formula  space group  system  theory  remark  result  lab value
ordered Hf0.5Zr0.5O2  P-4m2, no. 115  +2.25% shear, axes [001] and [110]  PET-OMat-S (machine-learned potential)  -  energy relative to the unstrained cell 0.287 meV/atom; shear stress 0.332 GPa  -
AlWN2  P-3m1  -  SCAN  doubtful: it includes the strain energy of another functional's geometry  formation energy -0.7 eV per atom  -
B2NP  R3m  +0.75% biaxial strain in the (0001) plane  PET-OMAD-S (machine-learned potential)  -  energy relative to the unstrained cell 1.347 meV/atom; mean in-plane stress, positive in tension 3.324 GPa  -
Ga3TiO6  R3, no. 146  -  vdW-DF-cx  -  volume 10 Å³ per atom  -
wurtzite GaP  P63mc  -  DFT-PBEsol  -  lattice constant a 3.831 Å; lattice constant c 6.314 Å; density 4.167 g/cm³; mean distance to the nearest neighbour 2.351 Å; shortest distance from Ga to another atom 2.351 Å  GaP (P63mc): a = 3.842, c = 6.335 Å (nanostructure, synchrotron X-ray diffraction); GaP (zincblende, F-43m): density = 4.14 g/cm³ (300 K)
Cu2SeSO8  Amm2, no. 38  -  DFT-PBEsol  -  largest spin moment on one atom 0.641 μB  -
Sn2Te3S  Cm  +3% biaxial strain in the (010) plane, other dimensions held  LAK  -  calculated band gap 0.0 eV  -
WN  P6_3mc, no. 186  -  DFT (LDA)  -  density 14.47 g/cm³; mean distance to the nearest neighbour 1.974 Å; lattice constant a 2.872 Å; lattice constant c 6.356 Å; shortest distance from W to another atom 1.974 Å  WN (hexagonal, P-6m2): density = 15940 kg/m³, or 15.94 g/cm³